Pu2C3-type Lu2C3: calculated and measured properties

### Band gap
| source | value | notes |
|---|---|---|
| measured | 0 eV | Pu2C3 type, a metal, no gap |
| DFT (r2SCAN) | 0.00 eV | calculated |
| DFT (PBE) | 0.00 eV | calculated |
| SCAN | 0.00 eV | calculated |
| DFT (PBEsol) | 0.00 eV | calculated |

### Lattice constant a
| source | value | notes |
|---|---|---|
| measured | 8.035 Å | - |
| measured | 8.035 Å | Pu2C3 type, prepared at 70 kbar, 1300 C, X-ray diffraction |
| DFT (r2SCAN) | 7.991 Å | calculated |

### Density
| source | value | notes |
|---|---|---|
| measured | 9.88 g/cm³ | Pu2C3 type, X-ray density; prepared at 70 kbar, 1300 C, X-ray diffraction |
| DFT (r2SCAN) | 10.1 g/cm³ | calculated |